Computed values

URhIn (space group P-62m) by LDA => net magnetic moment μ 0.57 μ_B/atom
Co4Fe3Ni (space group P-4m2), under an applied pressure of 6 GPa by LDA (remark: doubtful) => net magnetic moment μ 0.60 μ_B/atom
Ba3SrFe2Se9 (space group P3m1), under an applied pressure of 3 GPa by r²SCAN (remark: not the ground state) => net magnetic moment μ 0.00 μ_B/atom
FeAl (space group Pm-3m), +0.8% biaxial strain in the (111) plane by rev-vdW-DF2 => net magnetic moment μ 0.32 μ_B/atom
Mg2NiCd (space group Fm-3m), on the lattice of Mg2NiCu by LDA => net magnetic moment μ 0.00 μ_B/atom
ReTe2Cl12 (space group P-1), +2.4% uniaxial strain parallel to [001] by r2SCAN+rVV10 => net magnetic moment μ 0.20 μ_B/atom
cubic Mn3Ga (space group Fm-3m), at 1.5 GPa by LDA => net magnetic moment μ 0.03 μ_B/atom [measured: Mn3Ga (cubic D0_3, Fm-3m): saturation moment per atom 0.133 μB (film, 300 K, on V-buffered MgO, possible atomic disorder)]
TaWV2S8 (space group Pmm2), in the ferromagnetic phase by r2SCAN+D3(BJ) => net magnetic moment μ 0.22 μ_B/atom
MgLa2FeO6 (space group R-3) by r²SCAN => net magnetic moment μ 0.20 μ_B/atom
Pd2Co3In3 (space group P-62m), constrained to the Pd2Au3In3 lattice by rev-vdW-DF2 => net magnetic moment μ 0.62 μ_B/atom
CoTiF6 (space group Fm-3m), constrained to the MnTiF6 lattice by PBEsol => net magnetic moment μ 0.38 μ_B/atom
Pt2MnGa (space group Fm-3m) by r²SCAN => net magnetic moment μ 1.11 μ_B/atom
SmNiRuGe2 (space group I-4m2) by HSE06 (remark: doubtful: the cell isn't fully relaxed) => net magnetic moment μ 1.07 μ_B/atom
MnCN2 (space group P63/mmc) by MS2 (remark: not the ground state) => net magnetic moment μ 1.25 μ_B/atom
L21 TaCo2Al, biaxially strained by +1% in the (001) plane by BLYP (remark: doubtful: the smearing may have much effect on the result) => net magnetic moment μ 0.50 μ_B/atom [measured: unstrained TaCo2Al (Fm-3m): saturation moment per atom 0.375 μB]
Na2MnF6 (space group P-31m), AFM, alternating (11-20) planes by r²SCAN => net magnetic moment μ 0.00 μ_B/atom
Ba2FeO5 (space group I4mm), parallel spin alignment by r²SCAN (remark: doubtful: the cells may be in different spin or electronic states, so their differences needn't come from the stated change) => net magnetic moment μ 0.26 μ_B/atom
EuGe2P2 (space group R-3m) by HSE06 => net magnetic moment μ 1.40 μ_B/atom
Na2AuCoO4 (space group Pm), at 6 GPa by DD-r2SCANH => net magnetic moment μ 0.00 μ_B/atom
Zr3CrIn2C2 (space group P3m1) by PBEsol => net magnetic moment μ 0.19 μ_B/atom
TaMn2Ga (space group P4/mmm) by vdW-DF-cx => net magnetic moment μ 0.52 μ_B/atom
Lu3TiO (space group Pm-3m) by TM => net magnetic moment μ 0.40 μ_B/atom
BaVSe2H (space group P4/mmm) by LAK (remark: not the ground state) => net magnetic moment μ 0.00 μ_B/atom
Co5Ag3 (space group P3m1), spins ferromagnetic by AM05 => net magnetic moment μ 1.04 μ_B/atom